First-principles data

* BaCu2Sb2 in No. 129: r2SCAN meta-GGA average volume per atom 23.6 A^3/atom
* In3Bi2 in No. 164: rev-vdW-DF2 average volume per atom 32.8 A^3/atom
* LiAs3O4Cl2 in No. 7: r2SCAN+rVV10 average volume per atom 16.2 A^3/atom
* Mg3Hg4Pb in No. 229: r2SCAN meta-GGA average volume per atom 22.8 A^3/atom
* CsTl2Cl3 in No. 164: r2SCAN meta-GGA average volume per atom 31.4 A^3/atom
* La3N2 in Immm: r2SCAN meta-GGA average volume per atom 22.7 A^3/atom
* CuPtAsS2 in No. 36: r2SCAN meta-GGA average volume per atom 17.5 A^3/atom [measured: volume = 17.45 Å³/atom (diffraction)]
* NaBaLuF6 in I-4: r2SCAN meta-GGA average volume per atom 17.8 A^3/atom
* CsPt2Al2 in No. 139: r2SCAN+rVV10 average volume per atom 25.1 A^3/atom
* KCu3Te2 in No. 12: r2SCAN meta-GGA average volume per atom 23.4 A^3/atom [measured: volume = 23.66 Å³/atom (diffraction)]
* Y2SnCl2 in R-3m: r2SCAN+rVV10 average volume per atom 28.3 A^3/atom
* LuThO3Cl in No. 129: optB86b-vdW average volume per atom 15.8 A^3/atom
* Tl5BiO4 in No. 12: optB86b-vdW average volume per atom 21.2 A^3/atom
* Ni7P4 in No. 215: DFT (PBEsol) average volume per atom 12.4 A^3/atom
* CsRh2Se2 in No. 139: r2SCAN+rVV10 average volume per atom 23.7 A^3/atom
* NaTlCr2O8 in No. 82: r2SCAN meta-GGA average volume per atom 11.8 A^3/atom
* ordered Mg3.5Hg0.5Ta2O9 in No. 143: r2SCAN+rVV10 average volume per atom 11.1 A^3/atom
* BaCdBiP in No. 139: r2SCAN+rVV10 average volume per atom 29.2 A^3/atom
* TmNiSn in No. 62: r2SCAN meta-GGA average volume per atom 19.5 A^3/atom
* NiTe2 in No. 15, spin polarization neglected: r2SCAN+rVV10 average volume per atom 28.6 A^3/atom [measured: NiTe2 (P-3m1): volume = 22.94 Å³/atom (diffraction)]
* NaPd2Si2 in I4/mmm: DFT (PBEsol) average volume per atom 16.7 A^3/atom
* NbSeCl in No. 186: optB86b-vdW average volume per atom 20.9 A^3/atom
* SbBr3 in No. 193: r2SCAN+rVV10 average volume per atom 34.6 A^3/atom [measured: SbBr3 (P212121): volume = 34.39 Å³/atom (diffraction)]
* BaCuSi2O6 in No. 47: r2SCAN meta-GGA average volume per atom 9.9 A^3/atom [measured: BaCuSi2O6 (I41/acd): volume = 13.86 Å³/atom (diffraction)]
* CsO3 in No. 12: r2SCAN meta-GGA average volume per atom 20.5 A^3/atom
* LiBF4 in No. 33: r2SCAN meta-GGA average volume per atom 10.6 A^3/atom [measured: LiBF4 (P3121): volume = 12.67 Å³/atom (200 K, diffraction)]
* ScNiAl5 in No. 123: r2SCAN meta-GGA average volume per atom 16.1 A^3/atom
* BiSCl in No. 59: HSE06+D3 average volume per atom 26.6 A^3/atom [measured: BiSCl (Pnma): volume = 25.79 Å³/atom (diffraction)]
* LaCd3N3 in No. 176: HSE06 hybrid DFT average volume per atom 18.4 A^3/atom
* PdGaSb in No. 216: r2SCAN meta-GGA average volume per atom 20.4 A^3/atom
* Na2Ca(CO3)2 in No. 1: r2SCAN meta-GGA average volume per atom 12.1 A^3/atom [measured: Na2Ca(CO3)2 (Pbca): volume = 12.20 Å³/atom (296 K, diffraction)]
* RhTe3 in No. 58: r2SCAN+D4 average volume per atom 26.4 A^3/atom